Within hybrid DFT (HSE06), Ag1 Ni1 V6 (Pm-3, #200) is found to have a D(E) averaged from about 0.2 eV below to about 0.2 eV above EF of 0.997 states/eV per atom.
ordered SnS0.25Te0.75 (C2/m, #12) was studied in MS1 (remark: doubtful: it includes the strain energy of another functional's geometry), where its enthalpy of formation equals -0.24 eV atom⁻¹.
Within DFT (PBEsol), Ag1 S1 Se2 Sr1 Y1 (Cmcm, #63) is found to have an electron effective mass m* of 0.64 m_0.
Within OFR2, hafnon (HfSiO4) (+3% biaxial strain parallel to (001)) is found to have an average volume per atom of 11.1 Å3/atom. When unstrained HfSiO4 (I41/amd) is measured, the volume is 10.73 Å³/atom (diffraction).